Computed values

[evGW0@r2SCAN] scandium orthoniobate (ScNbO4) in No. 65, -0.8% strain applied along the [100] axis: calculated electronic band gap = 3.91 eV [expt.: ScNbO4 (P2/c): optical gap 4.8 eV (from a fit with excitons, not a Tauc plot, at room temperature, by diffuse reflectance, on a powder)]
[HSE] MnCo4Al2In in No. 47: calculated electronic band gap = 0.00 eV
[DD-RSH-CAM] Mg4Zn4S7Se in No. 156, under biaxial strain of -1.5% in the (10-10) plane: calculated electronic band gap = 3.79 eV
[GGA-PBEsol] Hf3MnPd12 in No. 123, applied [001]–[110] shear of +1.5%: calculated electronic band gap = 0.00 eV
[PBE0@PBE] hexagonal lanthanum(III) oxide in No. 164, +2% strain applied along the [11-20] axis: calculated electronic band gap = 6.37 eV [expt.: unstrained La2O3 (P-3m1): band gap 5.4 eV (single crystal, optical absorption edge)]
[r2SCANh] LaPS in No. 62: calculated electronic band gap = 0.89 eV
[PBEsol+DMFT] Cd2LaRh in No. 63, +1% strain applied along the [010] axis: calculated electronic band gap = 0.00 eV
[DD-r2SCANH] Rb5AgO2Te in No. 123: calculated electronic band gap = 3.51 eV